First-principles data

Formula	Symmetry	System	experiment	Method	Remark	Result
CaSrGaSi	Amm2	-	-	vdW-DF	-	density of electronic states g(E) within roughly 0.2 eV on either side of the Fermi level 0.355 states/eV per atom
TiO	P-62m	+1.5% biaxial strain in the (0001) plane	-	rSCAN	-	density of electronic states g(E) within roughly 0.2 eV on either side of the Fermi level 0.122 states/eV per atom; E_strain 6.160 meV/atom; direction-averaged in-plane stress σip (positive for tension) 6.583 GPa
tetragonal Ti2W2N3	#139	-	-	vdW-DF-cx	-	density of electronic states g(E) within roughly 0.2 eV on either side of the Fermi level 0.348 states/eV per atom
trigonal NbTi2C2N	#156	on the lattice of HfTi2C2N	-	PBEsol	-	density of electronic states g(E) within roughly 0.2 eV on either side of the Fermi level 0.351 states/eV per atom; isotropically averaged Drude plasma energy 5.124 eV; intraband plasma energy for polarisation parallel to the basal plane 5.426 eV; intraband plasma frequency ωp (E ∥ c) 4.461 eV; ρ0λ averaged over transport directions 11.02 10⁻¹⁶ Ω m²; ρλ figure of merit for basal-plane transport 10.16 10⁻¹⁶ Ω m²
hexagonal YAuSn	#186	-	-	optB86b-vdW	-	density of electronic states g(E) within roughly 0.2 eV on either side of the Fermi level 0.193 states/eV per atom
PtSeTe	C2/m	+1.5% shear strain between [010] and [001]	-	r2SCAN+D3(BJ)	-	density of electronic states g(E) within roughly 0.2 eV on either side of the Fermi level 0.334 states/eV per atom; E_strain 0.899 meV/atom; τ_shear 0.831 GPa
cubic MnGa	#221	-	-	HSE06	-	density of electronic states g(E) within roughly 0.2 eV on either side of the Fermi level 0.376 states/eV per atom; degree of spin polarisation around EF -15.83 %; largest local spin magnetic moment μ_spin 4.268 μ_B
tetragonal Hf2Ge	#140	+1.5% uniaxial strain along [100]	-	MS0	doubtful	density of electronic states g(E) within roughly 0.2 eV on either side of the Fermi level 0.357 states/eV per atom
rock-salt HfN	#225	+2% biaxial strain in the (111) plane	HfN (Fm-3m): plasma energy = 8.09 eV (film, 295 K, Drude-Lorentz fit to published optical spectra), plasma energy = 8.01 eV (film, 295 K, Drude-Lorentz fit to published optical spectra)	r2SCAN+D3(BJ)-ATM+SOC	-	density of electronic states g(E) within roughly 0.2 eV on either side of the Fermi level 0.290 states/eV per atom; Fermi-surface average of vF 10.96 10⁵ m/s; isotropically averaged Drude plasma energy 9.024 eV; intraband plasma energy for polarisation parallel to the basal plane 9.002 eV; intraband plasma frequency ωp (E ∥ c) 9.067 eV; ρ0λ averaged over transport directions 6.982 10⁻¹⁶ Ω m²
orthorhombic CoSi	#62	-	-	r2SCAN	-	density of electronic states g(E) within roughly 0.2 eV on either side of the Fermi level 0.480 states/eV per atom
tetragonal TiCoAgCu	#99	at 4 GPa	-	r2SCAN	-	density of electronic states g(E) within roughly 0.2 eV on either side of the Fermi level 0.851 states/eV per atom; Fermi-surface average of vF 2.403 10⁵ m/s; isotropically averaged Drude plasma energy 3.782 eV; intraband plasma energy for polarisation parallel to the basal plane 3.978 eV; intraband plasma frequency ωp (E ∥ c) 3.355 eV; ρ0λ averaged over transport directions 10.85 10⁻¹⁶ Ω m²
A15 V3Ir	#223	+3.6% biaxial strain in the (111) plane, other dimensions held	-	WC	-	density of electronic states g(E) within roughly 0.2 eV on either side of the Fermi level 0.727 states/eV per atom
hexagonal YPd2Al	#194	+1.12% shear strain between [11-20] and [1-100]	-	r2SCAN+SOC	-	density of electronic states g(E) within roughly 0.2 eV on either side of the Fermi level 0.549 states/eV per atom; E_strain 0.213 meV/atom; τ_shear 0.357 GPa
Nb3MoCN2	Immm	-	-	WC	-	density of electronic states g(E) within roughly 0.2 eV on either side of the Fermi level 0.403 states/eV per atom
orthorhombic Ti3Ir2ZnGa2Al	#38	-	-	r2SCAN+SOC	-	density of electronic states g(E) within roughly 0.2 eV on either side of the Fermi level 0.718 states/eV per atom
cubic PdMn7	#225	-1% biaxial strain in the (001) plane	-	PBEsol+SOC	doubtful	density of electronic states g(E) within roughly 0.2 eV on either side of the Fermi level 1.509 states/eV per atom
Ti2Co2Cu	Immm	-	-	r2SCAN+rVV10	-	density of electronic states g(E) within roughly 0.2 eV on either side of the Fermi level 0.967 states/eV per atom
orthorhombic ZnSbSe	#31	-	-	r2SCAN	-	density of electronic states g(E) within roughly 0.2 eV on either side of the Fermi level 0.303 states/eV per atom; isotropically averaged Drude plasma energy 4.162 eV; ρ0λ averaged over transport directions 21.86 10⁻¹⁶ Ω m²
Ta3Sn	Pm-3n	-	-	LDA	-	density of electronic states g(E) within roughly 0.2 eV on either side of the Fermi level 1.233 states/eV per atom
cubic Hf2RuCu	#225	-1.6% uniaxial strain along [110]	-	MS-PBEl	-	density of electronic states g(E) within roughly 0.2 eV on either side of the Fermi level 0.681 states/eV per atom; Fermi-surface average of vF 3.759 10⁵ m/s
V5Pd	Cmmm	at 4.5 GPa	-	r2SCAN+SOC	-	density of electronic states g(E) within roughly 0.2 eV on either side of the Fermi level 0.832 states/eV per atom
orthorhombic BaSrZnGe	#38	on the lattice of BaSrSnGe	-	r2SCAN+D3(BJ)-ATM+SOC	-	density of electronic states g(E) within roughly 0.2 eV on either side of the Fermi level 0.685 states/eV per atom; Fermi-surface average of vF 2.198 10⁵ m/s
trigonal Ta2Nb4C3	#156	-	-	PBEsol	-	density of electronic states g(E) within roughly 0.2 eV on either side of the Fermi level 0.337 states/eV per atom; G_Hill 105.0 GPa; Young's modulus (Voigt–Reuss–Hill average) 275.9 GPa; C11 452.8 GPa; C12 156.1 GPa; C13 133.9 GPa
cubic YIn	#221	on the lattice of YAg	-	r2SCAN+D3(BJ)	-	density of electronic states g(E) within roughly 0.2 eV on either side of the Fermi level 0.347 states/eV per atom; Fermi-surface average of vF 4.053 10⁵ m/s; isotropically averaged Drude plasma energy 3.162 eV; ρ0λ averaged over transport directions 31.95 10⁻¹⁶ Ω m²